{"formula": "Ba3AlAs3", "sg": "Cmce", "xc": "r2SCAN+rVV10", "formation enthalpy [eV per atom]": -1.29}
{"formula": "molysite (ferric chloride)", "sg": "R-3", "xc": "r2SCAN+U+rVV10", "formation enthalpy [eV per atom]": -1.05, "expt.": "formation enthalpy = -1.05 eV/atom (291 K)"}
{"formula": "Al2SiC3", "sg": "P63mc", "xc": "GGA-PBE", "formation enthalpy [eV per atom]": 0.20}
{"formula": "Ga3Rh2La", "sg": "P6/mmm", "xc": "r²SCAN", "formation enthalpy [eV per atom]": -0.76}
{"formula": "Pd2Mn3O8", "sg": "C2/m", "xc": "GGA-PBE", "formation enthalpy [eV per atom]": -1.18}
{"formula": "PtPdSi", "sg": "P-62m", "xc": "r²SCAN", "formation enthalpy [eV per atom]": -0.73}
{"formula": "BeKAs", "sg": "P63/mmc", "xc": "r2SCAN+rVV10", "formation enthalpy [eV per atom]": -0.54}
{"formula": "YMnO3 (yttrium manganite)", "sg": "R3", "xc": "r2SCAN+U", "formation enthalpy [eV per atom]": -2.97}
{"formula": "TiVMoB7", "sg": "R-3m", "xc": "r²SCAN", "formation enthalpy [eV per atom]": -0.69}
{"formula": "SnPt2La2", "sg": "Immm", "xc": "r²SCAN", "formation enthalpy [eV per atom]": -1.17}
{"formula": "CuSc4Sb4", "sg": "P-43m", "xc": "r²SCAN", "formation enthalpy [eV per atom]": -0.95}
{"formula": "Mg2(BO3)F", "sg": "Pna21", "xc": "r2SCAN+U", "formation enthalpy [eV per atom]": -3.14}
{"formula": "Sn19Al4Ba4", "sg": "I-43m", "xc": "r2SCAN+rVV10", "formation enthalpy [eV per atom]": -0.27}
{"formula": "NaYF4 (sodium yttrium fluoride)", "sg": "I41/amd", "xc": "r²SCAN", "formation enthalpy [eV per atom]": -4.01, "expt.": "NaYF4 (alloy, P-6): formation enthalpy = -2311 kJ/mol (298 K, oxide melt solution calorimetry)"}
{"formula": "OsPr2NaO6", "sg": "P21/c", "xc": "r²SCAN", "formation enthalpy [eV per atom]": -2.58}
{"formula": "CuBa2TeO6", "sg": "I4/mmm", "xc": "r²SCAN", "formation enthalpy [eV per atom]": -2.00}